DFT (r2SCAN) predicts that cubic MgPdP (F-43m, no. 216) has a ρ_calc of 5.28 g/cm3, an energy relative to competing phases of 156 meV per atom, a cohesive energy of 3.62 eV per atom and a DOS at the Fermi level of 0.46 per eV per atom. r2SCAN+rVV10 gives monoclinic RbTa₃Te₃ (P2₁/m, no. 11) a formation energy from the elements of -0.54 eV per atom. phonons alone in r2SCAN, at 300 K gives tetragonal LuHgIn₂ (P4/mmm, no. 123) an electron mean free path λ at room temperature (r2SCAN) of 12.7 nm. hybrid DFT (HSE06) gives orthorhombic lead chlorofluoride (Pnma, no. 62) a theoretical smallest valence-to-conduction band separation at the same k-point of 5.16 eV, a ρ_calc of 6.71 g/cm3 and an energy relative to competing phases of 6 meV per atom. In experiments on PbClF (P4/nmm), the band gap is 5.2 eV (single crystal, reflection spectroscopy). In experiments on PbClF (matlockite, P4/nmm), the density is 7.05 g/cm³. r2SCANh predicts that monoclinic Ba₈Bi₂P₃I (C2, no. 5) has a formation energy from the elements of -1.38 eV per atom. DFT (r2SCAN) predicts that monoclinic lithium metaarsenite (P2₁, no. 4) (remark: without LO-TO splitting) has a top zone-centre optical mode of 811 cm-1. r2SCAN+rVV10 with independent particles and HSE06's gap, where absorption reaches 1 per μm gives Na2ZnSe2 (Ibam) an optical absorption edge taken at α = 1 μm⁻¹ of 2.98 eV. DFT (r2SCAN) predicts that tetragonal NaAlSe₂ (I-42d, no. 122) has a shear modulus μ of 10.9 GPa and an E-modulus of 29.3 GPa. phonons alone in PBEsol, at 300 K gives hexagonal Ti₂CS (P6₃/mmc, no. 194) an electronic mean free path ℓ at room temperature of 20.6 nm. r2SCAN+rVV10 predicts that tetragonal germanium dioxide (I-42d, no. 122) has a theoretical E_gap of 4.51 eV. Experiment gives GeO2 (rutile, P42/mnm) a band gap of 4.68 eV. DFT (r2SCAN) predicts that Ba2HfTiO6 (P4mm) has a ρ_calc of 7.19 g/cm3, an energy relative to competing phases of 2 meV per atom and a cohesive energy of 6.75 eV per atom. r2SCAN, for the best-conducting or the mean polarisation gives LiNbPd2 (Fm-3m) (remark: above a zero of ε1 at 1.75 eV that is too damped to count) a ħω_p of the lowest plasmon (most conductive polarisation or polarisation average) of 10.66 eV. DFT-PBEsol predicts that Na2(NO2)(NO3) (P1) has a total magnetic moment per atom of 0.00 Bohr magnetons per atom. DFT (r2SCAN) predicts that TiPN3 (Cmcm) has a theoretical smallest valence-to-conduction band separation at the same k-point of 0.30 eV. r2SCAN+rVV10 gives rhombohedral BaSrNBr (R-3m, no. 166) a total magnetic moment per atom of 0.00 Bohr magnetons per atom. r2SCAN+rVV10 gives rhombohedral Ti₂CCl₂ (R-3m, no. 166) a formation energy from the elements of -1.66 eV per atom. DFT (r2SCAN) predicts that hexagonal BaSrGa₄ (P6/mmm, no. 191) has a formation energy from the elements of -0.59 eV per atom. DFT (r2SCAN) gives tetragonal Cs₄MgBr₆ (P4/mnc, no. 128) a theoretical E_gap of 4.71 eV. Boltzmann equation in r2SCAN gives rhombohedral CsIn(CO₃)₂ (R-3c, no. 167) (temperature: 300) an average lattice thermal conductivity at room temperature (r2SCAN) of 1.36 W/mK, an average phonon linewidth-to-frequency ratio at room temperature from the Boltzmann transport equation with r2SCAN of 4.0 % and a ratio of coherence conductivity κc to total lattice thermal conductivity κL at room temperature (BTE with the r2SCAN functional) of 17 %. hybrid DFT (HSE06) gives cubic La₄Ge₃ (I-43d, no. 220) a ρ_calc of 6.20 g/cm3 and an energy relative to competing phases of -45 meV per atom. DFT (r2SCAN) predicts that tetragonal Nb₂BeB₂ (P4/mbm, no. 127) has a ρ_calc of 6.55 g/cm3, a cohesive energy of 6.35 eV per atom and a DOS at the Fermi level of 0.404 per eV per atom. r2SCAN+rVV10 predicts that Hf3N2S (P63/mmc) has a solar absorptance of a flat surface of 33 %, a −Re(ε)/Im(ε) at a wavelength of 633 nm of 0.25, a reflectance (633 nm) of 66 %, a visible light transmittance of a film 10 nm thick of 15 % and a reflectance contrast between polarisations at 633 nm of 12 points. DFT (r2SCAN) gives cubic LiMg₃Pd₄Sb₄ (P-43m, no. 215) a minimum ħω_p over polarizations of 6.21 eV, a solar absorptance of a flat surface of 30 %, a −Re(ε)/Im(ε) at a wavelength of 633 nm of 3.43, a reflectance (633 nm) of 82 % and a visible light transmittance of a film 10 nm thick of 84 %. hybrid DFT (HSE06) predicts that monoclinic vanadium dioxyfluoride (Cc, no. 9) has a theoretical smallest valence-to-conduction band separation at the same k-point of 2.98 eV.